Simulation summary

Crystal, Symmetry, Case, Functional, Theoretical band gap [eV], measured
3R-tantalum(IV) selenide, -, -, DFT-LDA, 0.00, "band gap = 0 eV (a metal, no gap)"
Hf3Se4Te2, P-3m1, -, GGA-PBEsol, 0.00, -
TaNbO5, C2/m, "C2/m chemical order, 100% hetero-pairs", GGA-PBE, 2.68, -
CdCoO2, R-3m, +3.6% biaxial strain in the (0001) plane, GGA-PBEsol, 0.00, -
AlZrN2, P-3m1, -, GGA-PBEsol, 0.00, -
InAl3O6, R3, -, HSE06@PBE, 5.19, -
LiAuTa2O6, R3, on the lattice of LiAgTa2O6, r²SCAN, 1.91, -
dimanganese arsenide (Mn2As), P4/nmm, "uniaxial ε_[110] = +2.4%, ε⊥ = 0", DFT-LDA, 0.00, -
h-BN-type magnesium monoxide, -, -, HSE03, 4.73, MgO (Fm-3m): band gap = 8.0 eV (probably optical gap)
BN, -, sheet, WC, 4.67, -
γ-tungstia, -, P = 2 GPa, GGA-PBE, 1.57, WO3 (P21/c) at ambient pressure: band gap = 2.6 eV
Zr3Ta3Pb4, Amm2, -, rev-vdW-DF2, 0.00, -
Sr2HfPbO6, P4/mmm, P = 6 GPa, HSE06@PBE, 3.76, -
Cu2InGaO4, P-3m1, -, rSCAN, 0.82, -
In2BSb3, P-3m1, -1% (11-20) biaxial strain, GGA-PBEsol, 0.00, -
SnSSe, -, two-dimensional crystal, WC, 0.94, -
CsCl-type TlBr, Pm-3m, -, B3PW91, 2.67, band gap = 2.8 eV
TaNb3V2N6, P3m1, +0.75% (0001) biaxial strain, DFT-LDA, 0.00, -
AgTe2Se, I4/mmm, -3% [001] uniaxial strain, WC, 0.00, -
Pt2PdNiSi4, Pm, under +3.6% shear between [100] and [010], DFT-LDA, 0.00, -
Na2SnBr3I3, Fmm2, -, HSEsol, 1.36, -
SrPbTi2O6, P4mm, on the lattice of CaPbTi2O6, SCAN, 2.19, Pb0.5Sr0.5TiO3 (alloy): optical gap = 3.55 eV (film)
HfSSe, P3m1, +0.5% (0001) biaxial strain, GW (G₀W₀@PBE), 1.38, -
Al3As2Sb, P3m1, -1.5% (11-20) biaxial strain, PBE0@PBE, 1.91, -
BiSbSe2Te, -, two-dimensional crystal, r²SCAN+D4, 1.13, -
Ga4PAs3, Pc, +3% (010) biaxial strain, r²SCAN, 0.72, "Ga4PAs3 (alloy, F-43m): band gap = 1.72 eV (film, photoluminescence)"
In2Ga2SSe3, -, "two-dimensional crystal, +1.5% in-plane biaxial strain", DFT-LDA, 1.39, -
strontium titanium trioxide (SrTiO3), P4mm, -, HSE, 3.29, "SrTiO3 (cubic perovskite, Pm-3m): band gap = 3.2 eV"
Nb2AsP, Imm2, -1% (001) biaxial strain, AM05, 0.00, -
germanium(II) sulfide (GeS), -, "two-dimensional crystal, +2.4% in-plane biaxial strain", GGA-PBE, 1.92, -
AlBNP, P3m1, -, GW (G₀W₀@PBE), 2.24, -
CdV2SnO6, R3, -, GGA-PBEsol, 0.00, -